Task: estimate the hybrid DFT (HSE06) result for LiSr₃Ti₅Ta₃O₂₁ (space group #36).
Answer: calculated least direct gap 4.00 eV

Task: estimate the hybrid DFT (HSE06) result for Ba2MgSi2O7 (space group C2/c).
Answer: calculated least direct gap 6.47 eV

Q: What does DFT (r2SCAN) give for magnesium hafnate (space group #148)?
A: The calculated least direct gap is 5.64 eV.

Q: What does hybrid DFT (HSE06) give for AgIn5S8 (space group R-3m)?
A: The calculated least direct gap is 0.45 eV.

When CuIn5S8 (alloy, Fd-3m) is measured, the smallest direct gap is 1.62 eV (300 K, photoresponse edge of a surface barrier).
Task: estimate the hybrid DFT (HSE06) result for CuIn₅S₈ thiospinel.
Answer: calculated least direct gap 1.25 eV

Task: estimate the hybrid DFT (HSE06) result for TbMoO₄F (space group #14) (remark: 4f levels left out).
Answer: calculated least direct gap 5.56 eV and calculated band gap with spin-orbit coupling 5.43 eV

Q: What does hybrid DFT (HSE06) give for LuMn2O5 (space group Pbam)?
A: The calculated least direct gap is 3.02 eV and the calculated band gap with spin-orbit coupling is 2.83 eV.

Experiment gives LaB3O6 (C2/c) a density of 4.2 g/cm³ (single crystal, X-ray density, X-ray diffraction).
Task: estimate the hybrid DFT (HSE06) result for alpha-lanthanum metaborate.
Answer: calculated least direct gap 7.34 eV and density 4.20 g/cm³